EuAl₄S₇ in Pmn2₁, no. 31 by DFT (r2SCAN) => site-projected magnetic moment of Eu 6.91 μ_B
PuSnBr₅ in P2₁/m, no. 11 by r2SCAN+rVV10 => average volume of plutonium atoms by Bader partitioning 21.0 Å^3, average volume of tin atoms by Bader partitioning 23.5 Å^3, average volume of bromine atoms by Bader partitioning 35.3 Å^3
RbCdFeBr₅ in C2/c, no. 15 by r2SCAN+U+rVV10 => number of electrons in occupied 4p states per Br atom 5.6, occupied Br 4p band centre relative to the VBM -1.88 eV
CaFeF₅ in P2₁/c, no. 14 by r2SCAN+U => EFG tensor eigenvalue Vzz for Ca 2.11 ×10²¹ V/m², Ca quadrupolar asymmetry parameter ηQ 0.90, unsigned quadrupole coupling constant (QCC) of Ca 2.08 MHz, highest NQR transition frequency for Ca 0.407 MHz, EFG tensor eigenvalue Vzz for Fe 5.52 ×10²¹ V/m², Fe quadrupolar asymmetry parameter ηQ 0.10
TiPd₄Sn in C2/m, no. 12, 119Sn Mössbauer effect by DFT (r2SCAN) => δ(Sn) relative to CaSnO₃ or SnO₂ 1.50 mm/s, ΔEQ(Sn) 0.71 mm/s, EFG tensor eigenvalue Vzz for Sn -8.21 ×10²¹ V/m², Sn quadrupolar asymmetry parameter ηQ 0.54
Cs₃Tl₂I₃Br₂ in I4/mmm, no. 139 by r2SCAN+rVV10 => me* (DOS) 0.49 m_e, Nc at 300 K 8.6e+18 per cm³, gap to the next-higher conduction band 0.29 eV, hole mass 2.9 m_e, valence-band density-of-states effective mass 5.6 m_e, effective density of states in the valence band at 300 K 3.3e+20 per cm³
Y₂Pt₄Zn₃Al in P4̄m2, no. 115 by DFT (r2SCAN) => EFG tensor eigenvalue Vzz for Y 3.39 ×10²¹ V/m², Y quadrupolar asymmetry parameter ηQ 0.20, EFG tensor eigenvalue Vzz for Al -0.91 ×10²¹ V/m², Al quadrupolar asymmetry parameter ηQ 0.00, unsigned quadrupole coupling constant (QCC) of Al 3.21 MHz, highest NQR transition frequency for Al 0.963 MHz
Ir₂VGa in I4/mmm, no. 139 by DFT (r2SCAN) => unscreened plasma frequency 3.75 eV, r.m.s. Fermi speed 3.53 ×10⁵ m/s, ρ0λ product 15.3 ×10⁻¹⁶ Ω m², lowest free-carrier plasma energy 2.64 eV, largest principal value of ωp 5.31 eV, ρ0λ along the best axis 8.68 ×10⁻¹⁶ Ω m²
KBa₂Cr₂F₁₁ in I4/mmm, no. 139 by hybrid DFT (HSE06) => theoretical Eg (direct) 5.97 eV
C₁₈H₁₀F₁₂I₂N₂ in P1̄, no. 2 by r2SCAN+rVV10 => average volume per atom 11.6 Å3/atom [measured: volume = 12.74 Å³/atom (273 K, diffraction)]
Li₄Y₃SbS₈ in R3̄m, no. 166 by DFT (r2SCAN) => ΔHf -1.77 eV atom⁻¹
NaMgMnBr₅ in C2/c, no. 15 by r2SCAN+U+rVV10 => hole eff. mass (5° from [101]) 1.5 m_e, hole eff. mass (12° from [101̄]) 23 m_e